Calculated properties

| compound | space group | case | method | result | expt. |
|---|---|---|---|---|---|
| GdGaF6 | R-3 | - | HSE06 | calculated least direct gap 9.10 eV; calculated band gap with spin-orbit coupling 8.68 eV | - |
| InGaN2 | Pmc21 | - | HSE06 | calculated least direct gap 1.59 eV; calculated band gap with spin-orbit coupling 1.59 eV | In0.5Ga0.5N (alloy, wurtzite, P63mc): band gap = 1.75 eV (film, 295 K, optical absorption) |
| pyrochlore Gd2Sn2O7 | - | - | r2SCAN | calculated least direct gap 3.59 eV | band gap = 4.9 eV (experimental value quoted from Pei et al.) |
| RbCu2I3 | Pnma | - | HSE06 | calculated least direct gap 3.51 eV | - |
| MgCd3S4 | Pmn21 | - | HSE06 | calculated least direct gap 2.79 eV | - |
| TlV4O8 | Cm | - | HSE06 | calculated least direct gap 1.66 eV; density 6.04 g/cm³; energy above competing phases 25 meV/atom | - |
| Sr2Ge | Fm-3m | spin polarization neglected | B3LYP | calculated least direct gap 1.35 eV; density 3.58 g/cm³ | - |
| Ag2InBS4 | I-4 | - | HSE06 | calculated least direct gap 2.43 eV; calculated band gap with spin-orbit coupling 2.18 eV | - |
| Lu2ZrO5 | Cmcm | - | HSE06 | calculated least direct gap 5.97 eV | - |
| MgCdBr4 | I-4 | - | HSE06 | calculated least direct gap 4.73 eV; density 3.29 g/cm³; energy above competing phases 47 meV/atom | - |
| GaNbO4 | C2/m | - | HSE06 | calculated least direct gap 5.41 eV; calculated band gap with spin-orbit coupling 5.12 eV | - |
| InTaO3 | R-3 | - | HSE06 | calculated least direct gap 2.20 eV | - |
| BaNb4O11 | P6322 | - | HSE06 | calculated least direct gap 4.31 eV | - |
| As4Se3 | Pnma | - | HSE06 | calculated least direct gap 2.04 eV | - |
| CuCSO3F3 | R-3 | - | HSE06 | calculated least direct gap 4.45 eV | - |
| chalcopyrite CaGeN2 | - | - | HSE06 | calculated least direct gap 4.03 eV; calculated band gap with spin-orbit coupling 4.03 eV | - |